[LDA] CoPtSi2 (P4mm) (remark: doubtful: it includes the strain energy of another functional's geometry): heat of formation = -0.55 eV/atom
[PBE] ordered Ba0.5Sr0.5Cl2 (P4/mmm, #123), 1/1 superlattice: heat of formation = -2.58 eV/atom
[PET-OMat-S (machine-learned potential)] cubic caesium lead bromide: average volume per atom = 43.3 Å³ per atom; vs measured: volume 40.45 Å³/atom (diffraction)
[r2SCAN+D3(BJ)] ScSbTe3, sheet (remark: doubtful): ionization potential = 4.64 eV